r2SCAN+rVV10 predicts that sodium selenate (Na2SeO4) [P21/c] has a magnetic moment per atom of 0.0 μ_B/atom.

r2SCAN+rVV10 predicts that rubidium metaphosphate (RbPO3) [Pnma] has an E_f of -2.5 eV/atom. Experiment gives RbPO3 (P21/c) a formation enthalpy of -1237 kJ/mol (298.15 K, National Bureau of Standards evaluation of decomposition pressures).

HSE predicts that CaLaAlO4 [Cmcm] has a theoretical lowest direct bandgap of 4.76 eV.

isotropic Eliashberg theory in PBEsol gives Pt5Ge [C2/m] an isotropic Eliashberg T_c of 0.0 K.

r2SCAN+rVV10 predicts that ZnGa2GeN4(230) [Pmn21] has a surface energy per unit area of 2.0 J m-2.

PBEsol, for the best-conducting or the mean polarisation predicts that KBa4O5 [Immm] (wavelength: 633, thickness: 10) has an energy ħω_pl of the lowest plasma resonance (highest-conductivity or mean polarisation) of 1.39 eV.

r2SCAN+rVV10 predicts that CuAu-ordered GaAlAs2 [P-4m2] has a calculated density of 4.52 g/cm^3, a formation energy ΔE_cp relative to the most competing phases of 4 meV per atom and a cohesive energy per atom of 3.74 eV/atom.

r²SCAN gives Mg2ZrIn4 [I4/mmm] a B_0 of 61 GPa.